{"formula": "SnBiSbTe4", "sg": "R3m", "case": "sheet, 1 layer", "xc": "HSE06", "remark": "doubtful", "ionization potential (IP) [eV]": 5.13}
{"formula": "Mo₂Ti₂CN", "sg": "I-4m2, No. 119", "case": "neutral vacancy on the nitrogen sublattice, 30 atoms per supercell", "xc": "PBE", "DOS near EF (about ±0.4 eV) [states/eV per atom]": 0.706}
{"formula": "Al₃Co₆TaNiTi", "sg": "Pmm2, No. 25", "xc": "LDA", "calculated band-gap energy [eV]": 0.00}
{"formula": "ordered Ta₀.₅Nb₀.₅Te₄", "sg": "P422, No. 89", "xc": "PET-MAD-S 1.6 (machine-learned potential)", "remark": "doubtful: the cell and its end members may not have kept one structure", "excess enthalpy over a mechanical mixture of P4/mcc TaTe₄ and P4/mcc NbTe₄ [meV atom⁻¹]": -1.176}
{"formula": "monoclinic Ga₂O₃", "case": "nitrogen on the oxygen site (site 1 of 3), 1/18 substitution", "xc": "r2SCAN+D3(BJ)", "remark": "doubtful: it includes the strain energy of another functional's geometry", "energy of substitution [eV]": 4.33}
{"formula": "ordered PtGe₀.₅Si₀.₅", "sg": "P4mm, No. 99", "case": "(110) surface, 4.9-Å-thick slab", "xc": "PBE", "electron work function [eV]": 4.72}
{"formula": "Ti₂Sc₂O₇", "sg": "C2/m, No. 12", "case": "lead on the scandium site, dopant: Pb, 25%", "xc": "HSE03", "calculated largest energy gap near the Fermi level [eV]": 1.984, "calculated energy gap between occupied and unoccupied states [eV]": 0.566, "net spin magnetic moment per cell [μ_B]": 0.997, "maximum local spin moment [μ_B]": 0.254}
{"formula": "Zr₂Hf₂C₃N", "sg": "R3m, No. 160", "case": "neutral carbon-on-nitrogen antisite defect, 32 atoms per supercell", "xc": "LAK", "DOS near EF (about ±0.4 eV) [states/eV per atom]": 0.128}
{"formula": "TiHfC", "sg": "R3m, No. 160", "case": "(11-20) surface, 4.7-Å-thick slab", "xc": "PBEsol", "mean nearest-neighbour distance [Å]": 2.079, "slab thickness between the outermost nuclei [Å]": 3.150, "minimum interatomic distance [Å]": 2.007}
{"formula": "AlGa₂P₃", "sg": "P3m1, No. 156", "case": "neutral vacancy on the aluminum sublattice (site 1 of 2), 36-atom host supercell, chemical potentials taken from the elemental phases", "xc": "MACE-MPA-0 (machine-learned potential)", "defect formation enthalpy ΔHf [eV]": 3.77}
{"formula": "NaLiTi2O4", "sg": "C2/m", "xc": "MACE-MPA-0 (machine-learned potential)", "shear modulus (VRH average) [GPa]": 66.54, "E_Hill [GPa]": 171.0}
{"formula": "corundum-type In2O3", "sg": "R-3c", "case": "(0001) surface, 9.8 Å film", "xc": "PBE", "mean nearest-neighbour distance [Å]": 2.105, "slab thickness between the outermost nuclei [Å]": 7.581, "minimum interatomic distance [Å]": 2.012}
{"formula": "ordered BiBr₀.₅I₂.₅", "sg": "Cm, No. 8", "case": "ultrathin sheet, 1 layer thick", "xc": "PBE+D3(BJ)", "cleavage energy [J/m²]": 0.19}
{"formula": "ordered Ge₀.₂₅Si₀.₇₅", "sg": "R3m, No. 160", "case": "neutral vacancy on the silicon sublattice (next to 1 Ge and 3 Si), 28-atom simulation cell, Ge-rich chemical potentials", "xc": "LDA", "remark": "doubtful: it includes the strain energy of another functional's geometry", "defect formation enthalpy ΔHf [eV]": 3.68}
{"formula": "Zn₂CdSeTe₂", "sg": "P3m1, No. 156", "xc": "Stillinger-Weber (force field)", "compression modulus [GPa]": 55}
{"formula": "tetragonal SrTiO3", "sg": "I4/mcm", "xc": "r2SCAN", "unit-cell edge length a [Å]": 5.528, "lattice parameter c [Å]": 7.839, "mass density [g/cm3]": 5.087, "mean nearest-neighbour distance [Å]": 2.103, "average distance from Ti to its 6 nearest neighbors [Å]": 1.959, "measured": "a = 5.511, c = 7.796 Å (diffraction); SrTiO3 (Pm-3m): density 5.1 g/cm³"}
{"formula": "AlN", "case": "(11-20) surface, 7.8-Å-thick slab", "xc": "AM05", "surface energy σ [J/m²]": 2.52}
{"formula": "K2S3", "sg": "Cmc21", "case": "(100) surface, 14.3 Å film", "xc": "revPBE", "calculated minimum vertical band gap [eV]": 1.375}
{"formula": "InGaS3", "sg": "R32", "case": "Sn substituting for In, 1 in 6", "xc": "PW91", "remark": "doubtful: it includes the strain energy of another functional's geometry", "energy of substitution [eV]": 0.76}
{"formula": "MgCu4Sn", "sg": "F-43m", "case": "neutral Mg-on-Sn antisite, 24-atom cell", "xc": "WC", "DOS near EF (about ±0.4 eV) [states/eV per atom]": 0.330}
{"formula": "SnHfS₄", "sg": "Imma, No. 74", "xc": "PBEsol", "effective mass of electrons [m_0]": 0.26}
{"formula": "HfZrSe4", "sg": "I-4m2", "case": "neutral Hf-on-Zr antisite, 30-atom cell", "xc": "PBEsol", "mean outward NN displacement Δr around the defect [Å]": -0.019, "max. displacement of host atoms [Å]": 0.025}
{"formula": "Zr3Ti2Si3", "sg": "P63/mcm", "case": "neutral Si interstitial, 32-atom cell, from the pure elements", "xc": "LAK", "remark": "doubtful: it includes the strain energy of another functional's geometry", "defect formation enthalpy ΔHf [eV]": 1.10}
{"formula": "GaAl2Sb3", "sg": "Imm2", "case": "(100) surface, 8.7 Å film", "xc": "HSE06@PBE", "calculated band-gap energy [eV]": 1.21}